Simulation summary

Zn3Ga2Se6 (zinc gallium selenide) [R3, no. 146], biaxially strained by -2% in the (10-10) plane | DFT (r2SCAN) | volume: 23.3 Å³/atom
Ti6Ga2C (titanium gallium carbide) [P4/mmm, no. 123] | PET-OMat-S (machine-learned potential) | volume: 15.3 Å³/atom
Nb2Co4Pt3 [P-3m1] | DFT (r2SCAN) (remark: doubtful) | volume: 14.1 Å³/atom
KRhSe2 [R-3m], +1% uniaxial strain along [0001] | DFT (PBEsol) | volume: 22.4 Å³/atom
Hf2SiGeO8 [Pmma, no. 51] | SevenNet-0 (machine-learned potential) | volume: 10.7 Å³/atom
TiTaSi [I4/mmm] | DFT (r2SCAN) | volume: 16.6 Å³/atom
Bi2AsSe2 [C2/m, no. 12] | r²SCAN+D3(BJ) | volume: 27.7 Å³/atom
Ag3AsO4 [R3c], -1% uniaxial strain along [11-20] | MACE-MPA-0 (machine-learned potential) | volume: 15.5 Å³/atom; vs experiment: unstrained Ag3AsO4 (P-43n): volume = 14.31 Å³/atom (diffraction)
SbInO3 [Pnma, no. 62] | DFT (PBEsol) | volume: 13.3 Å³/atom
full-Heusler MnFe2Si, biaxially strained by -1.5% in the (001) plane | DFT (r2SCAN) | volume: 10.6 Å³/atom; vs experiment: unstrained MnFe2Si (Fm-3m): volume = 10.92 Å³/atom (diffraction)
Pd3Bi [I4/mmm] | DFT (r2SCAN) | volume: 17.3 Å³/atom
Ba2PbTeO6 [C2/m] | SevenNet-0 (machine-learned potential) | volume: 16.8 Å³/atom
SrP2PtO6 [R-3m] | DFT (LDA) | volume: 12.1 Å³/atom
Sr2Zn2As3 (strontium zinc arsenide) [C2/m, no. 12], biaxially strained by -2.4% in the (001) plane | DFT (r2SCAN) | volume: 23.3 Å³/atom; vs experiment: unstrained Sr2Zn2As3 (C2/m): volume = 23.86 Å³/atom (173 K, diffraction)
C10H6As4S4 [Fmmm, no. 69] | r²SCAN+D3(BJ) | volume: 16.5 Å³/atom
Sn5Pb4Si (tin lead silicide) [Cm, no. 8] | optB88-vdW | volume: 38.1 Å³/atom